DFT results

γ-Si3N4 (+1.5% [111] uniaxial strain) was studied in LAK, where its total energy per atom referenced to zero strain equals 4.394 meV per atom and its σ (uniaxial, tension positive) equals 11.57 GPa.
Within DFT (PBEsol), CaAg2La (space group Fm-3m) is found to have a cell volume per atom of 25 Å3/atom.
Nb2VCu2 (space group #69) was studied in r²SCAN+SOC, where its mean density of states in a window of roughly ±0.4 eV centred on E_F equals 0.637 states/eV per atom.
Within DFT (LDA), In2N (space group #186) is found to have a mean density of states in a window of roughly ±0.2 eV centred on E_F of 0.220 states/eV per atom.
delafossite CuAlO2 (space group #166) was studied in DFT (LDA), where its lowest optical-branch frequency at the BZ center (negative for an imaginary mode) equals 159.1 1/cm, its average electronic part of the relative permittivity equals 5.695, its directionally averaged long-wavelength refractive index equals 2.386 and its optical anisotropy Δn (n_e − n_o) equals -0.372. In the lab, it shows an electronic permittivity of 5.1 (single crystal, in the basal plane, fit to refractive-index dispersion from interference fringes).
La3Y3Li3Mg2Al (space group Imm2) was studied in DFT (PBEsol) (remark: without LO-TO splitting), where its highest optical phonon frequency at Γ equals 293 1/cm.
Within GFN1-xTB (tight binding), Ga4BP5 (space group #82) is found to have a cell volume per atom of 20 Å3/atom.
ordered Mg0.5Cd0.5O (space group #15) was studied in DFT (PBEsol), where its cell volume per atom equals 12 Å3/atom.
TiRhSb (space group #216) (in the TiRhBi lattice) was studied in hybrid DFT (HSE06), where its calculated bandgap equals 1.4 eV.
Within TPSS, Ca2RhZn3 (space group #166) is found to have a formation enthalpy of -0.3 eV atom⁻¹.
HfNiCuIn (space group #216) was studied in DFT (PBEsol), where its C44 equals 86.85 GPa, its polycrystalline Poisson's ratio ν (Hill average) equals 0.328, its aggregate compressional wave velocity V_P equals 4.510 km/s, its transverse elastic wave velocity in the polycrystal equals 2.282 km/s and its Debye temperature derived from elastic moduli equals 307.2 K.
Within DFT (r2SCAN), ZnZrO3 (space group #148) (in the ZnTiO3 lattice) is found to have a lowest optical-branch frequency at the BZ center (negative for an imaginary mode) of 164.6 1/cm, an average electronic part of the relative permittivity of 4.595, a directionally averaged long-wavelength refractive index of 2.144 and an optical anisotropy Δn (n_e − n_o) of -0.119.
MgBeGe2P4 (space group #82) (-3.6% (001) biaxial strain, out-of-plane dimension fixed) was studied in r²SCANh, where its calculated bandgap equals 1.8 eV.
Within MACE-MPA-0 (machine-learned potential), LuAlTa2O8 (space group Cmmm) is found to have a cell volume per atom of 12 Å3/atom.
MgScB4 (space group #47) (1/1 superlattice) was studied in PET-MAD-S 1.6 (machine-learned potential), where its cell volume per atom equals 10 Å3/atom.
Within DFT (r2SCAN), Pt3SiGe (space group #63) is found to have a formation enthalpy of -0.6 eV atom⁻¹.